Calculated properties

r²SCAN predicts that NiPd2Fe (P4/mmm) (-1% biaxial strain in the (001) plane) has an average volume per atom of 13.2 Å^3/atom. GGA-PBEsol predicts that monoclinic ScSbSTe$_{2}$ (Cm) has an average volume per atom of 28.7 Å^3/atom. r²SCAN gives tetragonal Ta$_{5}$Mn$_{4}$Ni (P4/mmm) an average volume per atom of 14.2 Å^3/atom. BEEF-vdW predicts that hexagonal PtCu$_{6}$In (P$\bar{6}$m2) (at 10 gigapascals) has an average volume per atom of 13.0 Å^3/atom. PET-OMat-S (machine-learned potential) predicts that cubic FeNbF$_{6}$ (Fm$\bar{3}$m) (at 1.5 gigapascals) has an average volume per atom of 16.8 Å^3/atom. Experimentally, FeNbF6 (R-3) at ambient pressure has a volume of 14.85 Å³/atom (diffraction). r²SCAN+D3(BJ)-ATM predicts that orthorhombic C$_{7}$H$_{13}$Cl$_{2}$N (P2$_{1}$2$_{1}$2$_{1}$) has an average volume per atom of 9.3 Å^3/atom. In experiments on it, the volume is 9.96 Å³/atom (293 K, diffraction). GGA-PBEsol predicts that SrSnO3 (Imma) (+3.6% uniaxial strain along [010]) has an average volume per atom of 13.5 Å^3/atom. Experimentally, unstrained SrSnO3 (Pnma) has a volume of 13.13 Å³/atom (diffraction). r²SCAN gives orthorhombic ordered CsRu$_{2}$As$_{1.5}$P$_{0.5}$ (Amm2) an average volume per atom of 24.2 Å^3/atom. r²SCAN+SOC gives rhombohedral WAl$_{5}$ (R32) (-2% (10$\bar{1}$0) biaxial strain) an average volume per atom of 14.7 Å^3/atom. r²SCAN gives SnZnAg2STe3 (Cm) (ε_biax = +1% in the (001) plane) an average volume per atom of 29.8 Å^3/atom. PET-OMat-S (machine-learned potential) gives monoclinic MnFe$_{2}$PtNi$_{2}$ (P2/m) an average volume per atom of 12.6 Å^3/atom. GGA-PBEsol gives orthorhombic ZrPtSi (Pnma) (uniaxial strain ∥ [001]: +1%) an average volume per atom of 16.1 Å^3/atom. When unstrained ZrPtSi (Pnma) is measured, the volume is 16.17 Å³/atom (295 K, diffraction). r²SCAN+rVV10 predicts that trigonal NiAu$_{2}$InBi (P3m1) has an average volume per atom of 22.3 Å^3/atom. MACE-MPA-0 (machine-learned potential) gives orthorhombic K$_{2}$TlPO$_{4}$ (Imm2) (+0.75% (001) biaxial strain) an average volume per atom of 18.4 Å^3/atom. r²SCAN gives tetragonal ordered Ga$_{0.25}$In$_{0.5}$Al$_{0.25}$N (I4/mmm) an average volume per atom of 11.0 Å^3/atom. r²SCAN+SOC gives Ruddlesden-Popper Ba$_{4}$Zr$_{3}$S$_{10}$ (I4/mmm) (uniaxial strain ∥ [110]: -3%) an average volume per atom of 26.2 Å^3/atom.